DFT results

CoNi2Cu2 in R3m, -1% biaxial strain in the (0001) plane by EAM (force field) => average volume per atom 11.1 Å3/atom
Ti2Mo2C3Si in P6_3/mmc, -2.4% biaxial strain in the (0001) plane, other dimensions held by SevenNet-0 (machine-learned potential) => strain energy per atom 20.80 meV atom⁻¹, direction-averaged in-plane stress σip (positive for tension) -12.54 GPa
CaTiO2Se in P3m1 by PBE => theoretical minimum direct band gap 1.380 eV
MgZnO2 in P-3m1 by PBEsol => hole effective mass mh* harmonically averaged over directions 1.250 m₀
h-BN, +1.5% shear strain between [11-20] and [1-100] by non-SCC DFTB+LJ (tight binding) (remark: doubtful) => hole effective mass mh* harmonically averaged over directions 0.951 m₀
rock-salt ZrN in Fm-3m, -0.8% uniaxial strain along [001] by SevenNet-l3i5 (machine-learned potential) => strain energy per atom 1.043 meV atom⁻¹, tension-positive uniaxial stress -3.455 GPa
Au2TiMoO6 in P4/mmm by revPBE (remark: doubtful: it includes the strain energy of another functional's geometry) => ΔHf -1.20 eV atom⁻¹
InGa2As3 in Imm2 by GFN1-xTB (tight binding) => average volume per atom 24.4 Å3/atom
Bi2InGaO6 in P-6m2 by PBEsol => lowest optical-branch frequency at the BZ center (negative for an imaginary mode) 51.69 cm^-1
Mn in Im-3m, at 9 GPa by MACE-MPA-0 (machine-learned potential) => average volume per atom 10.4 Å3/atom [measured: Mn (I-43m) at ambient pressure: volume 12.20 Å³/atom (diffraction)]
CoRh2NiAl4 in I4mm by r2SCAN+rVV10 => electronic DOS in a window of about ±0.2 eV centered on the Fermi energy 0.422 states/eV per atom
LiCoF4 in P2_1/c by MACE-MPA-0 (machine-learned potential) (remark: not the ground state) => average volume per atom 11.7 Å3/atom [measured: volume 10.65 Å³/atom (diffraction)]
LiCuHBr in P3m1 by PBE => theoretical minimum direct band gap 1.597 eV
ZrCl3 in P63/mcm, +1.5% uniaxial strain along [1-100] by PBE+D3(BJ) => average strain perpendicular to the loading direction -0.196 %
W4Se5Te3 in Pm by rev-vdW-DF2 => ΔHf -0.35 eV atom⁻¹
HgZn3Se2Te2 in P3m1, -3% biaxial strain in the (0001) plane by PBEsol+U => average volume per atom 25.1 Å3/atom